When Li4SeS (space group R-3m) (1 + 1 superlattice) is calculated with DFT (PBE), the effective mass of electrons is 0.39 m0.
We ran PW91 on Ti2CS MAX phase (+2% biaxial strain parallel to (0001)) and found that its calculated band gap is 0.00 eV. When unstrained Ti2CS (MAX phase, P63/mmc) is measured, the band gap is 0 eV (a metal, no gap).
When NiAs-type SnCu (-2.4% biaxial strain parallel to (0001)) is calculated with DFT (PBEsol), the resistivity ρ at 300 K is 5.1 μΩ·cm.
We ran PET-OMAD-S (machine-learned potential) on anatase (TiO2) (P = 7.5 GPa) and found that its single-crystal elastic constant C44 is 35.74 GPa, its νH is 0.371, its vL (polycrystal) is 8.151 km/s, its S-wave velocity of the polycrystalline material is 3.693 km/s and its θD^el is 560.1 K. Experiment gives TiO2 (P42/mnm) at ambient pressure a longitudinal speed of sound of 9.26 km/s (Voigt-Reuss-Hill average of measured elastic constants). Experiment gives TiO2 (rutile, P42/mnm) at ambient pressure a Poisson's ratio of 0.28, a transverse speed of sound of 5.14 km/s (polycrystal, Hill average from single-crystal data) and a Debye temperature of 784.4 K (298 K, from elastic constants, Hill average of single-crystal elastic constants, ultrasonic pulse).
We ran DFT (PBEsol) on beta-CoAl (uniaxially strained by -1% along [001]) and found that its phonon-limited basal-plane resistivity at 300 K is 3.749 μΩ·cm, its phonon resistivity ρph parallel to c at T = 300 K is 3.872 μΩ·cm, its total EPC strength λ is 0.064 and its conduction-electron mean free path at 300 K is 63.86 nm. As measured, unstrained CoAl (Pm-3m) has a resistivity of 14 μΩ cm (295 K). As measured, unstrained CoAl (Pm-3m) has a resistivity of 16.6 μΩ cm.
We ran DFT (PBEsol) on LaH (space group P6_3/mmc) and found that its V/N is 17.2 A^3/atom.
When RuGe2 (space group I4/mmm) is calculated with DFT (PBEsol), the density ρ is 9.241 g/cm^3, the average nearest-neighbor distance is 2.643 Å, the length of lattice vector a is 3.289 Å, the unit cell dimension c is 8.185 Å and the average distance from the Ge site to its 14 nearest neighbors is 2.874 Å.
We ran DFT (PBEsol) on TaSi2C3 (space group I-4m2) (remark: doubtful: differences from other cells or methods may come from unequal k-meshes, smearings or other settings) and found that its mean linear expansion coefficient α at 300 K is 1.489 ppm/°C and its Gruneisen gamma at 300 K is 0.400.
When L12 MgAg3 (space group Pm-3m) (-2.4% (001) biaxial strain, out-of-plane dimension fixed) is calculated with WC, the density of electronic states g(E) within roughly 0.2 eV on either side of the Fermi level is 0.265 states/eV per atom, the Fermi velocity averaged over the Fermi surface is 12.74 10⁵ m/s and the mean biaxial stress (tension positive) is -5.377 GPa.
We ran DFT (PBEsol) on ScTi2B6 (space group R-3m) and found that its bulk elastic modulus is 242 GPa.
We ran r2SCAN meta-GGA on cubic Li3Bi (space group Fm-3m) and found that its length of lattice vector a is 6.682 Å, its density ρ is 5.116 g/cm^3 and its average nearest-neighbor distance is 2.893 Å. Measurements on Li3Bi (Fm-3m) find a = 6.708 Å (powder, X-ray diffraction) and a density of 4.98 g/cm³ (cubic).
We ran r2SCAN meta-GGA on GaBAs2 (space group R3m) and found that its length of lattice vector a is 3.696 Å, its unit cell dimension c is 18.40 Å, its density ρ is 5.271 g/cm^3, its average nearest-neighbor distance is 2.179 Å, its shortest As–neighbor distance in the first coordination shell is 2.069 Å and its maximum first-shell bond length around arsenic is 2.436 Å.
We ran HSE06 hybrid DFT on rhombohedral Al4C3 (space group R-3m) and found that its calculated band gap is 2.16 eV. When Al4C3 (R-3m) is measured, the band gap is 3.0 eV (approximate value).
We ran LAK on CoIr2Al3 (space group P-3m1) (remark: doubtful: it includes the strain energy of another functional's geometry) and found that its ΔE_mix vs. Pm-3m CoAl and Pm-3m IrAl is -18.25 meV per atom.
When α-NaFeO2-type NaInO2 (space group R-3m) (in the unit cell of CuInO2) is calculated with DFT (PBEsol), the average nearest-neighbor distance is 1.980 Å and the average distance from the Na site to its 2 nearest neighbors is 1.931 Å.
We ran DFT (PBEsol) on LaGa2 (space group P6/mmm) and found that its basal-plane ρλ is 15.49 10⁻¹⁶ Ω m² and its (ρλ)_c is 20.91 10⁻¹⁶ Ω m².
We ran DFT (PBEsol) on Cu3Au-type Pt3Cd and found that its V/N is 15.8 A^3/atom.
When B2 LuAu is calculated with PET-OMAD-S (machine-learned potential), the bulk elastic modulus is 96 GPa.
We ran DFT (PBEsol) on HfB2 (space group P6/mmm) (on the lattice of TiB2) and found that its density of electronic states g(E) within roughly 0.2 eV on either side of the Fermi level is 0.092 states/eV per atom.
When delafossite ScCuO2 (space group R-3m) is calculated with DFT (PBEsol), the Hill shear modulus is 47.07 GPa, the aggregate Young's modulus Y (VRH) is 127.8 GPa, the single-crystal elastic constant C11 is 218.9 GPa, the single-crystal elastic constant C12 is 72.37 GPa and the single-crystal elastic constant C13 is 110.4 GPa.
When IrO2 (space group P42/mnm) (at 3 GPa) is calculated with PET-MAD-S 1.6 (machine-learned potential), the V/N is 10.5 A^3/atom. Experimentally, IrO2 (P42/mnm) at ambient pressure has a volume of 10.68 Å³/atom (diffraction).
We ran Tersoff (force field) on GeSi3 (space group P-4m2) (+2.4% biaxial strain parallel to (110)) and found that its energy difference ΔE with respect to the unstrained lattice is 10.45 meV per atom and its mean biaxial stress (tension positive) is 3.306 GPa.
We ran LDA+SOC on zinc-blende InP and found that its effective mass of electrons is 0.05 m0. Experiment gives it an electron mass of 0.077 m_e (zincblende, 300 K).
We ran DFT (PBEsol) on Ir2P (space group Fm-3m) and found that its density of electronic states g(E) within roughly 0.2 eV on either side of the Fermi level is 0.300 states/eV per atom, its Fermi velocity averaged over the Fermi surface is 9.885 10⁵ m/s, its polarization-averaged intraband plasma energy is 7.822 eV and its direction-averaged ρλ is 9.141 10⁻¹⁶ Ω m².
When CaGaSiH (space group P3m1) (+1.5% biaxial strain parallel to (0001)) is calculated with r2SCAN meta-GGA, the energy difference ΔE with respect to the unstrained lattice is 4.520 meV per atom and the mean biaxial stress (tension positive) is 2.754 GPa.
When rock-salt KF is calculated with r2SCAN+D3(BJ) (remark: without LO-TO splitting), the highest phonon wavenumber at q = 0 (without LO–TO splitting) is 207 1/cm. In experiments on KF (Fm-3m), the highest zone-centre phonon is 185.8 cm⁻¹.
When collapsed tetragonal CaFe2As2 is calculated with PET-OMAD-S (machine-learned potential), the V/N is 15.8 A^3/atom.
We ran PET-OMAD-S (machine-learned potential) on W (space group Im-3m) and found that its bulk elastic modulus is 295 GPa. Measurements on it find a bulk modulus of 314 GPa (at low temperature).
We ran DFT (PBE) on HfNbC (space group R3m) and found that its calculated band gap is 0.00 eV.
We ran DFT (PBEsol) on Ti2RuAl (space group P4/mmm) and found that its V/N is 14.9 A^3/atom.
When Pt2TeS (space group Fmmm) is calculated with PET-OMAD-S (machine-learned potential), the θD^el is 163.8 K.
We ran rev-vdW-DF2 on Cd2SSe (space group P-4m2) (uniaxially strained by +1% along [001]) and found that its calculated minimum direct energy gap is 0.560 eV.